DFT results

r2SCAN+D3(BJ) gives Ga2TeSe in P-6m2 a volume of 27.4 Å³/atom.

SevenNet-l3i5 (machine-learned potential) predicts that Rb2LiHoF6 in Fm-3m has a volume of 16.4 Å³/atom.

SevenNet-l3i5 (machine-learned potential) predicts that UNi2In in Fm-3m has a volume of 16.9 Å³/atom.

MACE-MPA-0 (machine-learned potential) gives orthorhombic perovskite MgTiO₃ in Pnma a volume of 10.1 Å³/atom. Experiment gives MgTiO3 (R-3) a volume of 10.25 Å³/atom (diffraction).